When NaZn3GaO5 (P1) is calculated with HSE06, the calculated minimum direct band gap is 3.13 eV.
When 1T-ZrSe2 (P-3m1) is calculated with HSE06, the calculated minimum direct band gap is 1.86 eV. In the lab, ZrSe2 (P-3m1) shows a smallest direct gap of 1.61 eV.